compound, space group, case, lab value, theory, mean atomic volume [Å³/atom]
Pt, Fm-3m, +1% uniaxial strain along [111], unstrained Pt (Fm-3m): volume 15.08 Å³/atom (diffraction), GFN1-xTB (tight binding), 17.3
XeF2, I4/mmm, at 4 GPa, -, r2SCAN+D3(BJ), 17.7
SnKSb, No. 160, -, SnKSb (P63mc): volume 35.89 Å³/atom (diffraction), LDA, 34.1
RhIn, R-3m, -, RhIn (Pm-3m): volume 16.32 Å³/atom (diffraction), PET-OMAD-S (machine-learned potential), 16.2
InAlGaBP4, No. 6, -, -, HSE06, 19.2
PdPt2Ni, No. 123, -, -, EAM (force field), 13.7
InB3N4, No. 215, -1% biaxial strain in the (111) plane, -, PBEsol, 7.9
HgPb2Br4, C2/m, -, -, rev-vdW-DF2, 39.0
In2AgAsS2, No. 119, at 1 GPa, -, r2SCAN+rVV10, 25.1
K4Sr4AsPBi2, No. 107, -, -, PBEsol, 40.1
ordered Ge0.375Si0.625, No. 160, -0.8% uniaxial strain along [0001], -, r2SCAN, 20.9
vanadium aluminum carbide MAX phase, -, -1% biaxial strain in the (10-10) plane, -, HISS, 11.2